{"formula": "KMg4Sb3", "sg": "P4/mmm", "xc": "PET-MAD-S 1.6+D3(BJ) (machine-learned potential)", "Hill-averaged shear modulus GH [GPa]": 13.43, "E_Hill [GPa]": 33.98, "stiffness matrix element C11 [GPa]": 64.73, "stiffness matrix element C12 [GPa]": 7.20, "stiffness matrix element C13 [GPa]": 9.36, "stiffness matrix element C33 [GPa]": 40.09}
{"formula": "La4Se5S", "sg": "P-1", "xc": "DFT-r2SCAN", "lowest zone-center optical phonon frequency (negative if imaginary) [cm-1]": 59.27, "direction-averaged optical dielectric constant": 5.792, "mean long-wavelength refractive index": 2.407}
{"formula": "Li5NBr2", "sg": "Immm", "case": "+3.38% shear strain between [010] and [100]", "xc": "DFT (LDA)", "lowest zone-center optical phonon frequency (negative if imaginary) [cm-1]": 82.90}
{"formula": "Zr2Cd", "sg": "I4/mmm", "xc": "HSEsol", "mean atomic volume [Å3/atom]": 22}
{"formula": "Ti2PtNiAl2", "sg": "P-6m2", "xc": "HISS", "density of states N(E) averaged over approximately EF ± 0.2 eV [states/eV per atom]": 0.505}
{"formula": "K2SnF6", "sg": "P-31m", "xc": "DD-r²SCANH", "theoretical minimum direct energy gap [eV]": 12.27}
{"formula": "SnZrSSe3", "sg": "P3m1", "xc": "BEEF-vdW", "mean atomic volume [Å3/atom]": 28}
{"formula": "La2YRh3C6", "sg": "C2", "xc": "rev-vdW-DF2", "remark": "doubtful: it includes the strain energy of another functional's geometry", "E_mix (ref. YRhC2 and LaRhC2, both Amm2) [meV/atom]": 17.26}
{"formula": "MgScCuSn", "sg": "F-43m", "xc": "PET-OMAD-S (machine-learned potential)", "polycrystalline longitudinal sound velocity [km/s]": 4.260, "isotropic aggregate VS [km/s]": 2.015, "Debye temperature (elastic) [K]": 254.2}
{"formula": "Y3ScCu4Si4", "sg": "C2/m", "xc": "DFT-r2SCAN", "density of states N(E) averaged over approximately EF ± 0.4 eV [states/eV per atom]": 0.396, "ω_max(Γ) of the simulation cell [cm-1]": 354.2}
{"formula": "HfNbZnIn", "sg": "P4mm", "xc": "DFT (LDA)", "mean atomic volume [Å3/atom]": 18}
{"formula": "ZnMn3Te4", "sg": "R3m", "xc": "SevenNet-0 (machine-learned potential)", "remark": "not the ground state", "lowest zone-center optical phonon frequency (negative if imaginary) [cm-1]": 21.74}
{"formula": "Föppl-structure LiO", "xc": "DD-PBE0", "theoretical band gap [eV]": 5.8, "observed": "optical gap = 3.0 eV (powder, 295 K, UV/Vis diffuse reflectance)"}
{"formula": "In2Ga3P4Sb", "sg": "R3m", "xc": "PBE0", "theoretical minimum direct energy gap [eV]": 1.009}
{"formula": "SrBe2P2", "sg": "I4/mmm", "xc": "PET-OMat-S (machine-learned potential)", "mean atomic volume [Å3/atom]": 17}
{"formula": "Zr3CoNi2Zn3", "sg": "P-62m", "xc": "DFT-HSE06", "enthalpy of formation [eV per atom]": -0.3}
{"formula": "PbCaS2", "sg": "R-3m", "xc": "WC", "mean atomic volume [Å3/atom]": 25}
{"formula": "MgZnO2", "sg": "P-6m2", "case": "under 4.5 GPa", "xc": "DFT-PBEsol", "remark": "without LO-TO splitting", "ω_max(Γ) [cm-1]": 534}
{"formula": "GaBiS4", "sg": "Cmmm", "xc": "DFT-PBEsol", "mean atomic volume [Å3/atom]": 23}
{"formula": "Gd3GaO6", "sg": "R3", "xc": "DFT-HSE06", "remark": "doubtful", "harmonic average of the effective mass of holes over crystal directions [m_0]": 2.373}
{"formula": "Mn2C", "sg": "I4/mcm", "xc": "DFT-r2SCAN", "total magnetic moment per atom [μB per atom]": 1.7}
{"formula": "RhPt5", "sg": "Cmmm", "case": "biaxially strained by +3% in the (010) plane", "xc": "DFT-PBEsol", "remark": "without LO-TO splitting", "ω_max(Γ) [cm-1]": 190}
{"formula": "tetragonal rutile SnO2", "xc": "BEEF-vdW", "lowest zone-center optical phonon frequency (negative if imaginary) [cm-1]": 110.0}
{"formula": "MgTaCu2", "sg": "Pmmm", "xc": "DFT-PBEsol", "density of states N(E) averaged over approximately EF ± 0.2 eV [states/eV per atom]": 0.594, "average band velocity magnitude at EF [10⁵ m/s]": 5.641, "Hill-averaged shear modulus GH [GPa]": 50.09, "E_Hill [GPa]": 131.9, "direction-averaged ωp [eV]": 6.394, "direction-averaged ρλ [10⁻¹⁶ Ω m²]": 7.950}
{"formula": "Mg2SiO4", "sg": "Cmc2_1", "xc": "OFR2", "theoretical band gap [eV]": 4.9, "observed": "Mg2SiO4 (forsterite, Pnma): band gap = 8.7 eV (300 K, normal-incidence specular reflectance)"}
{"formula": "Pb3SO4I2", "sg": "Amm2", "xc": "DFT-HSE06", "theoretical minimum direct energy gap [eV]": 2.119}
{"formula": "TiPtAu", "sg": "P4/nmm", "xc": "DFT-r2SCAN", "mean atomic volume [Å3/atom]": 16}
{"formula": "Y2AlInO6", "sg": "Cm", "case": "-2% biaxial strain in the (100) plane", "xc": "DFT-PBEsol", "theoretical minimum direct energy gap [eV]": 2.905}
{"formula": "In3BN2P2", "sg": "P-4m2", "case": "biaxially strained by -0.75% in the (001) plane", "xc": "DFT-HSE06", "density of states N(E) averaged over approximately EF ± 0.2 eV [states/eV per atom]": 0.061, "E_strain [meV/atom]": 1.062, "mean biaxial stress (tension positive) [GPa]": -1.348}
{"formula": "TiNbMo2", "sg": "Fm-3m", "xc": "DFT (LDA)", "enthalpy of formation [eV per atom]": -0.1}
{"formula": "Sr2Zn2GeSn", "sg": "P-6m2", "xc": "AM05+SOC", "density of states N(E) averaged over approximately EF ± 0.2 eV [states/eV per atom]": 0.297}
{"formula": "B19 VPt", "case": "-0.8% [010] uniaxial strain", "xc": "DFT-r2SCAN", "lowest zone-center optical phonon frequency (negative if imaginary) [cm-1]": 82.18}